Compound  Symmetry  Case  Method  Remark  Volume per atom [A^3/atom]  experiment
CuCdGe2As4  I-4  ε_biax = -2.4% in the (001) plane  r2SCAN  -  22.8  -
RaSnCl6  R-3  -  r2SCANh  -  27.2  -
Cs4Ca2Cl4IBr3  Amm2  -1% uniaxial strain along [010]  PBEsol  -  37.0  -
Rb4TlH5  R-3m  -  SevenNet-0 (machine-learned potential)  -  25.7  -
CoAgInSb  P2/m  -  r2SCAN  -  19.7  -
C6H10Br2N2Pt  P21/c  P = 4 GPa  PET-MAD-S 1.6+D3(BJ) (machine-learned potential)  -  9.5  C6H10Br2N2Pt (P21/c) at ambient pressure: volume = 12.18 Å³/atom (190 K, diffraction)
YGa3  Pm-3m  -  rev-vdW-DF2  -  19.5  -
mu-Nb6Co7  -  -  HSE06  -  14.4  -
HgMn3Se3Te  P3m1  -  PET-OMat-S (machine-learned potential)  not the ground state  28.5  -
ZnAl2O4 spinel  -  uniaxially strained by -1% along [110]  PBEsol  -  9.4  unstrained ZnAl2O4 (Fd-3m): volume = 9.44 Å³/atom (diffraction)
MgBeMn2Te4  Cm  uniaxially strained by +3% along [010]  PBEsol  -  28.4  -
ordered Sr0.5Ca0.5PdCd2Si  C2  -  PET-OMAD-S (machine-learned potential)  -  21.0  -